r²SCAN run on AgCuMgSe2 in P2/c finished: average distance from the Ag site to its 6 nearest neighbors = 2.853 angstrom
HSE06 run on BrO4Sb2Sm in P4/mmm finished: calculated band gap Eg = 0.00 eV
r²SCAN run on F7KLa2 in Cmmm finished: formation enthalpy = -4.08 eV/atom
HSE06 run on BrClSr in R-3m, +0.5% biaxial strain parallel to (11-20) finished: calculated band gap Eg = 5.85 eV
GGA-PBEsol run on In2MgSe6Zn2 in P1 finished: me* = 0.11 m₀
HSE06+BSE run on CCdN2 in C2/m finished: RI at 589 nm (incl. excitons) = 2.191
LDA run on Ba2Ni2Pt in P-3m1 finished: density of states N(E) averaged over approximately EF ± 0.4 eV = 0.865 states/eV per atom, excess enthalpy over a mechanical mixture of P-3m1 Ba2Ni3 and P-3m1 Ba2Pt3 = -78.56 meV/atom
r²SCAN run on S2Sc in C2/m finished: static εr = 13.7
r²SCAN run on I6LaRb3 in C2/m finished: formation enthalpy = -1.88 eV/atom
M06-HF run on Au2BaP2Sr in Imm2 finished: calculated lowest direct band-gap energy E_dir = 3.213 eV
r²SCAN run on AuPdZn in Cm, -2.25% biaxial strain parallel to (001) finished: density of states N(E) averaged over approximately EF ± 0.2 eV = 0.238 states/eV per atom, strain-induced change in total energy = 10.19 meV/atom, avg. in-plane stress (+ = tension) = -4.586 GPa
M05-2X run on BGaPSb in I2_12_12_1 (remark: doubtful: the k-points may have missed a band edge, or a crossing of bands) finished: calculated band gap Eg = 2.75 eV
LAK run on Sc8In2AlGa in Imm2 (remark: doubtful: it includes the strain energy of another functional's geometry) finished: excess enthalpy over a mechanical mixture of P-6m2 Sc4InAl and P-6m2 Sc4InGa = -1.680 meV/atom
HSE06 run on L12 FeNi3 in Pm-3m (remark: without LO-TO splitting) finished: ω_max(Γ) = 302 cm⁻¹
DD-RSH-CAM run on Cd2GeSiN4 in I-4, on the lattice of Zn2GeSiN4 finished: calculated lowest direct band-gap energy E_dir = 4.359 eV
HSE06 run on SeV in P6_3/mmc, +2% axial strain in the [0001] direction (remark: not the ground state) finished: calculated band gap Eg = 1.53 eV
SCAN run on Ga4AsP2Sb in I-4 (remark: doubtful: it includes the strain energy of another functional's geometry) finished: excess enthalpy over a mechanical mixture of I-42m Ga4P3Sb and I-42m Ga4As3Sb = -2.391 meV/atom
HSE06 run on PbSnTe2 in P4/mmm finished: calculated band gap Eg = 0.33 eV
PET-MAD-S 1.6 (machine-learned potential) run on scheelite-type BaO4W finished: V/N = 16.8 Å^3/atom
GGA-PBEsol run on Ti2ZnAl3 in P63/mmc, on the lattice of Sc2ZnAl3 finished: room-temperature resistivity = 61.8 uOhm cm
GGA-PBEsol run on AlGe2InLa in P3m1 finished: lowest Γ-point phonon frequency excluding acoustic modes (imaginary reported as negative) = 79.48 cm⁻¹, phonon-limited in-plane resistivity ρab at room temperature = 26.46 uOhm cm, c-axis electron-phonon resistivity at room temperature = 198.3 uOhm cm, λ = 0.454, electronic mean free path at room temperature = 5.706 nm
OFR2 run on D022 NbPd3 finished: density of states N(E) averaged over approximately EF ± 0.2 eV = 0.472 states/eV per atom, average vF = 4.567 10⁵ m/s
HSE06 run on HfPdSb3Ta in I2_12_12_1 finished: density of states N(E) averaged over approximately EF ± 0.4 eV = 0.429 states/eV per atom
HSE12 run on PbSiO4 in P2221 finished: V/N = 18.4 Å^3/atom
HSE06 run on GaAlN2 in R3m, at 6 GPa finished: calculated lowest direct band-gap energy E_dir = 4.294 eV
HSE12 run on L12 Ni3Sn in Pm-3m, -1.5% biaxial strain parallel to (001) finished: calculated band gap Eg = 0.00 eV [experimental value: unstrained Ni3Sn (P63/mmc): band gap = 0 eV (a metal, no gap)]
PET-OMat-S (machine-learned potential) run on Al8CoNi2Pt in C2/m finished: formation enthalpy = -0.42 eV/atom
GGA-PBEsol run on In2NSc2 in R-3m finished: density of states N(E) averaged over approximately EF ± 0.2 eV = 0.579 states/eV per atom, G_Hill = 24.65 GPa, VRH-averaged elastic modulus E = 67.87 GPa, elastic stiffness constant C11 = 172.2 GPa, elastic stiffness constant C12 = 57.44 GPa, elastic stiffness constant C13 = 37.20 GPa
WC run on Ta2AlC in R3m, on the lattice of V2AlC finished: density of states N(E) averaged over approximately EF ± 0.2 eV = 0.244 states/eV per atom, average vF = 6.957 10⁵ m/s
GGA-PBEsol run on Ag2SrZn2 in I4/mmm finished: lowest Γ-point phonon frequency excluding acoustic modes (imaginary reported as negative) = 49.82 cm⁻¹
MN12-L run on AlB2-type B2Ta finished: density of states N(E) averaged over approximately EF ± 0.4 eV = 0.322 states/eV per atom
CAM-B3LYP run on AuPS2 in Cm finished: calculated lowest direct band-gap energy E_dir = 3.624 eV